DFT results

With r2SCAN meta-GGA, we obtain for RbCuAlF<sub>6</sub> (space group P4mm, #99) a density of 3.84 g/cm³, an energy above competing phases of 72 meV/atom and a cohesive energy of 4.49 eV/atom.
Calculations on Cs<sub>2</sub>CaH<sub>4</sub> (space group I4/mmm, #139) with r2SCAN meta-GGA yield a formation energy of -0.45 eV per atom.
Calculations on K2NiF4-type Ba<sub>2</sub>ZrO<sub>4</sub> with DD-r²SCANH with spin-orbit coupling yield an excess of the least direct gap over the band gap by DD-r2SCANH of 0.16 eV.
Calculations on PtCuAl (space group P2/m, #10) with r2SCAN meta-GGA yield a volume of 13.5 Å³ per atom.
Calculations on Ba<sub>4</sub>AsCl<sub>5</sub> (space group Immm, #71) with HSE06, on r²SCAN+rVV10's cells yield a slope of the HSE06 band gap with pressure of -53 meV per GPa and a HSE06 gap's slope with the logarithm of the volume of 1.52 eV.
With r2SCAN meta-GGA, we obtain for Ta<sub>6</sub>Ni<sub>7</sub>Ir<sub>2</sub>Pt<sub>5</sub> (space group C2/m, #12) a volume of 14.2 Å³ per atom.
With r2SCAN meta-GGA, we obtain for Cs<sub>2</sub>NdBiO<sub>5</sub> (space group Imma, #74) a density of 5.94 g/cm³, an energy above competing phases of 248 meV/atom and a states at Fermi level of 0.35 per eV per atom.
With r²SCAN+U, we obtain for Co<sub>3</sub>V<sub>2</sub>O<sub>8</sub> (space group C2/m, #12) a volume of 11.0 Å³ per atom. In the lab, Co3V2O8 (Cmce) shows a volume of 11.07 Å³/atom (diffraction).
With r2SCAN meta-GGA, we obtain for NaNiCoF6 (space group R3) a formation energy of -2.37 eV per atom.
Calculations on AgHgSI (space group P2<sub>1</sub>2<sub>1</sub>2<sub>1</sub>, #19) with r²SCAN+rVV10 yield a cohesive energy of 2.36 eV/atom.
Calculations on MnO(OH) (space group Cc, #9) with r²SCAN+U+rVV10 yield a volume of 9.2 Å³ per atom. Experimentally, MnO(OH) (Pnma) has a volume of 8.72 Å³/atom (diffraction).
With r2SCAN meta-GGA, we obtain for GdCoSi<sub>3</sub> (space group Pm-3m, #221) a volume of 17.4 Å³ per atom.
With r²SCAN+rVV10, we obtain for NiMnO<sub>2</sub> (space group R-3m, #166) a magnetic moment of 0.00 μB per atom.
With r²SCAN+U, we obtain for BaFe4InO7 (space group Imm2) a formation energy of -1.81 eV per atom.
Calculations on Sc<sub>2</sub>W<sub>3</sub>Ir<sub>3</sub> (space group P4/mmm, #123) with r2SCAN meta-GGA yield a density of 15.46 g/cm³, an energy above competing phases of 174 meV/atom, a cohesive energy of 7.13 eV/atom and a states at Fermi level of 0.31 per eV per atom.
Calculations on RbAu3Se2 (space group P-3m1) with DFT (PBE) yield a volume of 32.2 Å³ per atom. As measured, RbAu3Se2 (P-3m1) has a volume of 28.17 Å³/atom (diffraction).
With DFT (PBE), we obtain for Rb<sub>3</sub>CrO<sub>4</sub> (space group I-42m, #121) a density of 3.57 g/cm³, an energy above competing phases of -1 meV/atom, a cohesive energy of 4.16 eV/atom and a states at Fermi level of 0.64 per eV per atom.
Calculations on Mg<sub>2</sub>VMoO<sub>6</sub> (space group R3, #146) with r2SCAN meta-GGA yield a formation energy of -2.57 eV per atom.
Calculations on CaAuGa (space group Pnma) with r2SCAN meta-GGA yield a volume of 21.2 Å³ per atom. In the lab, it shows a volume of 21.31 Å³/atom (diffraction).
With HSE06 hybrid DFT, we obtain for Cs<sub>2</sub>PbF<sub>6</sub> (space group P-3m1, #164) a magnetic moment of 0.00 μB per atom.
With r²SCAN+U, we obtain for LiCrO2 (space group P3m1) a lead of parallel spins with both orders on one structure of -30.8 meV per magnetic atom, a change of the lead of parallel spins for each 1% more volume of 2.93 meV per magnetic atom, an excess volume of parallel spins over the opposed order of 0.86 %, a size of the moments with parallel spins over that in the opposed order of 1.02, a share of the antiparallel order's lead that 1% more volume takes away of 9.5 % and a lead of the antiparallel order, with both orders on one structure of 31 meV per magnetic atom.
With r²SCAN+U+rVV10, we obtain for VMoCl6 (space group Fdd2) a formation energy of -1.40 eV per atom.
Calculations on Al1 H2 S4 Sc1 (space group P1) with HSE06 hybrid DFT yield a calculated band gap of 3.50 eV.
With DFT (PBE), we obtain for ZrSiAs (space group P4/nmm) a volume of 18.2 Å³ per atom.